{"formula": "Ca3Ga", "sg": "No. 225", "xc": "LDA", "volume per atom [Å^3/atom]": 27.5}
{"formula": "ordered NiGe0.25Si0.75", "sg": "No. 6", "case": "under uniaxial strain of +0.5% in the [100] direction", "xc": "SevenNet-0 (machine-learned potential)", "volume per atom [Å^3/atom]": 12.6}
{"formula": "PbSb2O6", "sg": "No. 162", "case": "under biaxial strain of +2.4% in the (10-10) plane", "xc": "GGA-PBEsol", "volume per atom [Å^3/atom]": 15.1, "lab value": "unstrained PbSb2O6 (P-31m): volume = 14.49 Å³/atom (diffraction)"}
{"formula": "Ca2InSb", "sg": "No. 38", "xc": "LDA", "volume per atom [Å^3/atom]": 28.1}
{"formula": "Ge3SO6", "sg": "No. 63", "case": "pressure: 2 GPa", "xc": "LDA", "volume per atom [Å^3/atom]": 13.3}
{"formula": "Gd3MnB5Si2", "sg": "No. 63", "xc": "PBE+U", "volume per atom [Å^3/atom]": 13.8}
{"formula": "Zr2N", "sg": "No. 136", "case": "under biaxial strain of -3% in the (001) plane", "xc": "GGA-PBEsol", "volume per atom [Å^3/atom]": 15.1}
{"formula": "GeC", "sg": "No. 6", "case": "under uniaxial strain of -0.5% in the [100] direction", "xc": "PET-OMat-S (machine-learned potential)", "volume per atom [Å^3/atom]": 12.7}
{"formula": "BP", "sg": "No. 194", "xc": "LDA", "volume per atom [Å^3/atom]": 15.6, "lab value": "BP (F-43m): volume = 11.77 Å³/atom (diffraction)"}
{"formula": "TaNb2TiCo8", "sg": "No. 156", "xc": "GGA-PBEsol", "remark": "doubtful", "volume per atom [Å^3/atom]": 12.1}
{"formula": "FeO", "sg": "No. 119", "xc": "LDA", "volume per atom [Å^3/atom]": 10.2, "lab value": "FeO (R-3m): volume = 10.05 Å³/atom (10 K, diffraction)"}
{"formula": "Li2CdSiSe4", "sg": "No. 82", "xc": "GGA-PBEsol", "volume per atom [Å^3/atom]": 23.9}
{"formula": "cubic CsPbF3", "case": "under biaxial strain of -2% in the (001) plane", "xc": "WC", "volume per atom [Å^3/atom]": 21.9, "lab value": "unstrained CsPbF3 (Pm-3m): volume = 21.77 Å³/atom (diffraction)"}
{"formula": "Al8P7N", "sg": "No. 160", "xc": "GFN1-xTB (tight binding)", "volume per atom [Å^3/atom]": 20.4}
{"formula": "HfTiNbN3", "sg": "No. 107", "case": "under uniaxial strain of -0.5% in the [110] direction", "xc": "GGA-PBEsol", "volume per atom [Å^3/atom]": 10.5}
{"formula": "ordered Ga0.75Al0.25As", "sg": "No. 156", "case": "pressure: 4 GPa", "xc": "GGA-PBE", "volume per atom [Å^3/atom]": 22.6}
{"formula": "LaY2TiO6", "sg": "No. 156", "xc": "GGA-PBEsol", "volume per atom [Å^3/atom]": 12.9}
{"formula": "Pd2As", "sg": "No. 36", "case": "under biaxial strain of -1.5% in the (001) plane", "xc": "GGA-PBE", "volume per atom [Å^3/atom]": 15.7, "lab value": "unstrained Pd2As (Cmc21): volume = 14.98 Å³/atom (diffraction)"}
{"formula": "Pb3Hf2ZrO9", "sg": "No. 123", "xc": "GGA-PBE", "volume per atom [Å^3/atom]": 14.4}
{"formula": "LaNi2Si2", "sg": "I4/mmm", "xc": "PET-OMat-S (machine-learned potential)", "volume per atom [Å^3/atom]": 16.3}
{"formula": "VWN2", "sg": "No. 44", "case": "under biaxial strain of -1% in the (010) plane", "xc": "PET-OMAD-S (machine-learned potential)", "volume per atom [Å^3/atom]": 9.1}
{"formula": "NbW", "sg": "Pm-3m", "xc": "GGA-PBEsol", "volume per atom [Å^3/atom]": 16.5}
{"formula": "ordered GeS0.8Se0.2", "sg": "No. 71", "xc": "MACE-MPA-0 (machine-learned potential)", "volume per atom [Å^3/atom]": 20.8}
{"formula": "ScAlO3", "sg": "No. 160", "xc": "GGA-PBE", "volume per atom [Å^3/atom]": 10.6, "lab value": "ScAlO3 (Pnma): volume = 9.30 Å³/atom (283 K, diffraction)"}
{"formula": "ZnCdSe2", "sg": "R3m", "xc": "SevenNet-0 (machine-learned potential)", "volume per atom [Å^3/atom]": 26.7}
{"formula": "Cd2V3O8", "sg": "No. 12", "xc": "PBE+U", "volume per atom [Å^3/atom]": 12.4}
{"formula": "In4Ga2As3Sb3", "sg": "No. 38", "case": "pressure: 1.5 GPa", "xc": "PBE+D4", "volume per atom [Å^3/atom]": 23.6}
{"formula": "rutile HfO2", "xc": "AM05", "volume per atom [Å^3/atom]": 12.4, "lab value": "HfO2 (P21/c): volume = 11.53 Å³/atom (diffraction)"}
{"formula": "1T-HfSe2", "case": "under biaxial strain of +3% in the (0001) plane", "xc": "MACE-MPA-0+D3(BJ) (machine-learned potential)", "volume per atom [Å^3/atom]": 25.2}
{"formula": "Sb3AlN3As", "sg": "No. 156", "xc": "GGA-PBEsol", "volume per atom [Å^3/atom]": 17.7}
{"formula": "KLaTi2O6", "sg": "No. 25", "xc": "BLYP", "volume per atom [Å^3/atom]": 12.9}
{"formula": "Ta2WRu", "sg": "No. 123", "case": "under uniaxial strain of +1.5% in the [110] direction", "xc": "GGA-PBEsol", "volume per atom [Å^3/atom]": 16.1}